Computed values

Cd7S2Se2Te3 (R3m)
functional: GGA-PBEsol
theoretical density: 5.581 g/cm3
avg. NN distance rNN: 2.632 Å
lattice constant a: 4.371 Å
lattice parameter c: 75.09 Å
average nearest-neighbor distance at the 4-coordinate Cd site: 2.683 Å

Zr2TaSiC4 (P3m1), under biaxial strain of -1.5% in the (11-20) plane
functional: HSE
electronic DOS in a window of about ±0.2 eV centered on the Fermi energy: 0.363 states/eV per atom
elastic strain energy: 5.627 meV/atom
direction-averaged in-plane stress σip (positive for tension): -4.192 GPa

C3IN (P21/m), pressure: 3 GPa
functional: TM
calculated minimum direct band gap: 2.955 eV

monoclinic Ba2BiTaO6, -2% strain applied along the [001] axis
functional: GGA-PBEsol
ε(0): 75.7

SeOF2 (P1), pressure: 3 GPa
functional: B3LYP
calculated minimum direct band gap: 5.712 eV

Ga4PN3 (Pm-3m)
functional: MACE-MPA-0 (machine-learned potential)
highest zone-center phonon frequency of the computed cell: 411.8 cm-1

Ga4SiGeS2 (I-4)
functional: mBJ
electron band mass: 0.15 m_0

CuAuSn (I4/mmm), +1.5% biaxial strain in the (001) plane
functional: HSE
calculated energy gap: 0.00 eV

Rb2HgO2 (I4/mmm), under biaxial strain of -1% in the (110) plane
functional: GGA-PBEsol
atomic volume: 23.8 Å3/atom
observed: unstrained Rb2HgO2 (I4/mmm): volume 24.20 Å³/atom (diffraction)

CaScS2 (P4/mmm), in the unit cell of CaYS2
functional: r²SCAN
ρ0λ within the basal plane: 16.74 10⁻¹⁶ Ω m²
ρ0λ along c: 18.57 10⁻¹⁶ Ω m²

YAgS2 (P3m1)
functional: GGA-PBEsol
lowest zone-centre optic mode frequency (negative when imaginary): 66.15 cm-1
direction-averaged optical dielectric constant: 7.470
direction-averaged lattice contribution to the thermal conductivity at 300 K: 1.205 W m⁻¹ K⁻¹
in-plane (⊥ c) lattice thermal conductivity at 300 K: 1.402 W m⁻¹ K⁻¹
c-axis lattice thermal conductivity at 300 K: 0.812 W m⁻¹ K⁻¹
average κL at 300 K (isotopically pure): 1.206 W m⁻¹ K⁻¹

Ba3Mg4O7 (Immm)
functional: r²SCAN
electronic DOS in a window of about ±0.4 eV centered on the Fermi energy: 0.087 states/eV per atom

YO2 (P-1)
functional: MS-B86bl
electronic DOS in a window of about ±0.2 eV centered on the Fermi energy: 0.488 states/eV per atom

Nb2GaC MAX phase, under biaxial strain of -1.2% in the (11-20) plane
functional: r²SCAN
atomic volume: 14.2 Å3/atom

AuRhS2 (R-3m)
functional: HSE
atomic volume: 18.9 Å3/atom

Mn2Fe2PdPt (P2/m), in the unit cell of Mn2Fe2PdNi
functional: r²SCAN
lowest zone-centre optic mode frequency (negative when imaginary): 92.81 cm-1

cristobalite-type PNO (I212121)
functional: RS-DDH
calculated minimum direct band gap: 8.665 eV

Hf2WPd (P4/mmm), +4.5% uniaxial strain along [110], other dimensions held
functional: r²SCAN
lowest zone-centre optic mode frequency (negative when imaginary): 77.49 cm-1

Ge3S5Te (P31m)
functional: r²SCAN+rVV10
atomic volume: 21.5 Å3/atom

YScIn2N4 (P4mm), under biaxial strain of -1% in the (001) plane
functional: SevenNet-l3i5+D3(BJ) (machine-learned potential)
atomic volume: 12.8 Å3/atom

Al2Ga2N3P (Cm)
functional: r²SCAN+D3(BJ)-ATM
enthalpy of formation: -0.80 eV per atom

SrTaNO2 (P4mm)
functional: SevenNet-0+D3(BJ) (machine-learned potential)
GH: 94.68 GPa
E_Hill: 238.7 GPa
elastic stiffness constant C11: 361.3 GPa
elastic stiffness constant C12: 97.74 GPa
elastic stiffness constant C13: 95.97 GPa
elastic stiffness constant C33: 228.5 GPa

stannite Cu2CdSnS4, +1.2% strain applied along the [001] axis
functional: PBE0
calculated energy gap: 1.89 eV
observed: unstrained Cu2CdSnS4 (tetragonal, I-42m): band gap 1.4 eV

ordered Cd0.125Zn0.875O (P3m1)
functional: HSE
calculated energy gap: 1.69 eV